How well do first-principles methods describe KLa5C2Cl10 (P21/c)?

### Volume
| source | value | notes |
|---|---|---|
| r²SCAN+rVV10 | 26.36 Å³/atom | calculated |
| expt. | 26.64 Å³/atom | diffraction |